Simulation summary

Compound  Space group  System  Functional  Remark  Result  experiment
Rb2Mn2Sb2O7  Imm2, No. 44  -  PBE+U  -  largest local spin magnetic moment μ_spin 3.940 μB  -
NaLiMn2O4  P2/m, No. 10  -  MACE-MPA-0 (machine-learned potential)  -  B_0 104 GPa  -
Mn3FeGe4  R3, No. 146  2 GPa  DFT (PBEsol)  -  DOS within ~0.2 eV of E_F 0.553 states/eV per atom; spin polarization near the Fermi level -51.19 %; largest local spin magnetic moment μ_spin 2.067 μB  -
ScAlNb2O8  C222, No. 21  ε_biax = +3.6% in the (010) plane  DFT (PBEsol)  doubtful  hole effective mass (harmonic mean over directions) 2.019 m_e  -
zinc-blende gallium(III) arsenide  F-43m, No. 216  -  GFN1-xTB (tight binding)  -  transverse acoustic velocity v_T in polycrystalline form 2.443 km s⁻¹; Debye characteristic temperature from elastic data 280.5 K  transverse speed of sound 3.35 km/s (single crystal, 300 K, piezoelectrically active shear mode), Debye temperature 360 K (zinc blende, calorimetric)
WO2Br  P4/mmm, No. 123  -  DFT (LDA)  -  volume per atom 18.2 Å3/atom  -
Cd3HgS2Se2  Pmm2  -1.5% biaxial strain in the (100) plane  MACE-MPA-0 (machine-learned potential)  -  strain energy E_s 2.679 meV per atom; mean in-plane stress σ_∥ (positive = tensile) -1.005 GPa  -
VS2  -  sheet, +2.4% biaxial strain in its plane  PW91  doubtful  magnetization M 0.18 Bohr magnetons per atom  -
Al2BAs3  P3m1, No. 156  -  DFT (PBE)  doubtful: the gap is so narrow that the bands may be inverted  CBM effective mass 0.10 m_e  -
In2GaPAs2  I-4m2  -  DFT (PBE)  -  formation energy from the elements -0.26 eV/atom  -
fcc copper  -  ε_biax = +1.5% in the (110) plane  WC  -  DOS within ~0.2 eV of E_F 0.309 states/eV per atom; average Fermi velocity 10.81 10⁵ m/s  -
PbGeSi2O8  P3m1, No. 156  -  DFT (r2SCAN)  -  CBM effective mass 0.61 m_e  -
PbBeS2  R3m, No. 160  -  MACE-MPA-0 (machine-learned potential)  -  volume per atom 22.5 Å3/atom  -
Cu3BiPAs2  P-6m2, No. 187  -  DFT (r2SCAN)  -  DOS within ~0.2 eV of E_F 0.715 states/eV per atom  -
zinc-blende mercuric sulfide  -  -  Stillinger-Weber (force field)  -  volume per atom 25.1 Å3/atom  volume 25.05 Å³/atom (diffraction)
ordered AlP0.375As0.625  Cm, No. 8  Cm chemical order, 33% hetero-pairs  GFN1-xTB (tight binding)  -  volume per atom 21.5 Å3/atom  -
ordered Zr0.5Ti0.5O2  Cmmm, No. 65  ε_biax = -1% in the (001) plane  hybrid DFT (HSE06)  -  computed direct band gap 3.811 eV  unstrained Zr0.5Ti0.5O2 (alloy, Pbcn): band gap 3.65 eV (diffuse reflectance at room temperature)
L12 AuCu3  Pm-3m, No. 221  ε_biax = +0.8% in the (001) plane  DFT (PBE)  -  DOS within ~0.2 eV of E_F 0.296 states/eV per atom; strain energy E_s 0.536 meV per atom; mean in-plane stress σ_∥ (positive = tensile) 0.836 GPa  -
gallium(III) phosphide  P63mc, No. 186  with the lattice vectors of GaAs  DFT (LDA)  -  G_Hill 48.65 GPa; polycrystalline Young's modulus (Hill) 110.1 GPa; elastic constant C11 120.2 GPa; elastic constant C12 20.35 GPa; elastic constant C13 8.12 GPa  unstrained GaP (F-43m): shear modulus 56 GPa (polycrystal, 298 K), Young's modulus 140 GPa
Ni4TiPbO8  F-43m, No. 216  with the lattice vectors of Ni4TiGeO8  DFT (LDA)  -  largest local spin magnetic moment μ_spin 1.349 μB  -
BaAg2SnS4  I222, No. 23  -  DFT (PBE)  -  CBM effective mass 0.33 m_e  -
In2Au2O3S3  C2, No. 5  -  PW91  doubtful: it includes the strain energy of another functional's geometry  formation energy from the elements -0.52 eV/atom  -
Ti3MoS8  P-6m2  -  DFT (LDA)  doubtful: it includes the strain energy of another functional's geometry  formation energy from the elements -1.25 eV/atom  -
SrScCrO4  Pnma, No. 62  -  PBE+U  -  volume per atom 16.8 Å3/atom  -
BaAl2  P4/nmm, No. 129  -  DFT (PBEsol)  -  DOS within ~0.2 eV of E_F 0.287 states/eV per atom  -
TaVN2  P3m1, No. 156  -  PET-MAD-S 1.6 (machine-learned potential)  -  formation energy from the elements -1.13 eV/atom  -
ordered W0.5Mo0.5Se2  P-6m2, No. 187  -  GW (G0W0@PBE)  doubtful  computed direct band gap 1.702 eV  W0.5Mo0.5Se2 (alloy, P63/mmc): smallest direct gap 1.56 eV (optical absorption at room temperature)
Sc2InBiO6  Cm, No. 8  -  SevenNet-0 (machine-learned potential)  -  B_0 112 GPa  -
RuIr2Si6  I4/mmm, No. 139  -  RPBE  -  formation energy from the elements -0.40 eV/atom  -
Co4GeBi  P-6m2, No. 187  -  DFT (LDA)  doubtful: it includes the strain energy of another functional's geometry  formation energy from the elements 0.25 eV/atom  -
Zr3HfTi4Si8  Pmm2, No. 25  -  revPBE  -  volume per atom 16.8 Å3/atom  -
TiIrO4  Cmmm, No. 65  uniaxial [001] strain of +0.5%  DFT (PBEsol)  -  DOS within ~0.2 eV of E_F 0.372 states/eV per atom; strain energy E_s 0.339 meV per atom  -